evGW@r2SCAN run on ordered Sc0.625In0.375N in Pmmm, No. 47 finished: theoretical band gap = 1.94 eV
HSE06 run on In3Al2P3Sb2 in R3m, +0.75% shear strain between [11-20] and [0001] finished: theoretical band gap = 0.23 eV
HSE06 run on InGaZnO4 in R3m, +1% biaxial strain in the (10-10) plane finished: theoretical band gap = 2.86 eV; vs measured: unstrained InGaZnO4 (R-3m): band gap 3.5 eV (single crystal)
HSE06 run on CaAl4O7 (CA2) in C2/c, No. 15 finished: theoretical band gap = 5.82 eV
GFN1-xTB (tight binding) run on beta-cuprous mercuric iodide in I-42m, No. 121, +3% axial strain in the [001] direction finished: theoretical band gap = 2.77 eV; vs measured: Cu2HgI4 (I-42m): band gap 1.96 eV (film, optical measurement)
SCAN run on MoNaCl6 in R-3, No. 148, +1% axial strain in the [0001] direction finished: theoretical band gap = 0.00 eV
HSE06 run on rhombohedral Al4C3 in R-3m, +2% uniaxial strain along [11-20] finished: theoretical band gap = 1.91 eV; vs measured: unstrained Al4C3 (R-3m): band gap 2.3 eV (single crystal, optical absorption)
DD-RSH-CAM run on GaIn3Sc4O12 in P-1, No. 2 finished: theoretical band gap = 5.75 eV
PBEsol run on rhombohedral barium titanium oxide, ε_biax = +3% in the (10-10) plane finished: theoretical band gap = 2.41 eV; vs measured: unstrained BaTiO3 (tetragonal, P4mm): band gap 3.3 eV
HSE06 run on Zn2MgO3 in I-4m2, No. 119, at 2 GPa finished: theoretical band gap = 3.08 eV; vs measured: Zn2MgO3 (alloy, P63mc): band gap 3.99 eV (film, optical transmission)
HSE06 run on LaAgO3 in R-3c, on the lattice of LaCuO3 finished: theoretical band gap = 0.00 eV
HISS+SOC run on CdCu in P4/mmm finished: theoretical band gap = 0.00 eV
HISS+SOC run on InNaK2I4 in P2/m, No. 10, -0.75% axial strain in the [010] direction finished: theoretical band gap = 3.56 eV
HSEsol run on ZrSb2 (zirconium diantimonide) in I4/mcm, No. 140 finished: theoretical band gap = 0.00 eV
PBEsol run on ordered Hf0.75Zr0.25 in Pmm2, No. 25, lattice parameters set to Sc3Zr values finished: theoretical band gap = 0.00 eV
DD-r2SCANH run on GaAlMg2As2O2 in Pc, No. 7 finished: theoretical band gap = 2.37 eV
HSE06 run on titania(B), +1% axial strain in the [001] direction finished: theoretical band gap = 4.35 eV; vs measured: TiO2 (TiO2 (B), C2/m): band gap 3.0 eV (n-type)
SCAN run on RhCuAl2 in Fm-3m finished: theoretical band gap = 0.00 eV
r2SCAN run on Ag4Zn2Al in Cmmm finished: theoretical band gap = 0.00 eV
PBEsol+D3 run on ordered GaTe0.125Se0.875 in P3m1, No. 156, +0.75% axial strain in the [11-20] direction finished: theoretical band gap = 0.57 eV
HISS run on Ni3Si (trinickel silicide) in Fm-3m, No. 225 finished: theoretical band gap = 0.00 eV; vs measured: Ni3Si (Pm-3m): band gap 0 eV (metallic, no gap)
HSE06+D3(BJ) run on BeZnS2 in P-4m2, at 1.5 GPa finished: theoretical band gap = 4.03 eV
r2SCAN+D3(BJ)-ATM run on CdAlGaSe3Te in P1 finished: theoretical band gap = 2.13 eV
HSE06 run on Zr2SSeTe2 in P3m1, No. 156, ε_biax = -3% in the (0001) plane finished: theoretical band gap = 0.00 eV
LDA run on Cd4BeSe5 in I-4, No. 82, lattice parameters set to BeHg4Se5 values finished: theoretical band gap = 0.69 eV
LDA run on full-Heusler SnRu2Ti finished: theoretical band gap = 0.00 eV
PBEsol run on LT-zirconium molybdate, -1% axial strain in the [010] direction finished: theoretical band gap = 3.12 eV
HSE06 run on In2GaAl2P3Sb2 in Cm finished: theoretical band gap = 1.00 eV
PBE0 run on HfZr2S2Se4 in P3m1 finished: theoretical band gap = 1.62 eV
B3PW91 run on B3As2Sb in P3m1, No. 156, ε_biax = -0.75% in the (10-10) plane finished: theoretical band gap = 1.77 eV
WC+SOC run on HfBe5 in P6/mmm, No. 191 finished: theoretical band gap = 0.00 eV
DD-r2SCANH run on CsBe4P3 in P4/mmm finished: theoretical band gap = 1.74 eV